{"formula": "trigonal ordered In0.125Ga0.875Se0.75S0.25", "sg": "P3m1", "case": "0.5 GPa", "xc": "PET-OMAD-S+D3(BJ) (machine-learned potential)", "volume [Å³/atom]": 22}
{"formula": "rutile osmium dioxide", "lab value": "volume = 10.75 Å³/atom (diffraction)", "xc": "DFT (r2SCAN)", "volume [Å³/atom]": 11}
{"formula": "tetragonal CuTaAl6 intermetallic", "sg": "P4/mmm", "xc": "MS-PBEl", "volume [Å³/atom]": 15}
{"formula": "tetragonal Zr2WIn intermetallic", "sg": "P4/mmm", "xc": "DFT-PBEsol", "volume [Å³/atom]": 20}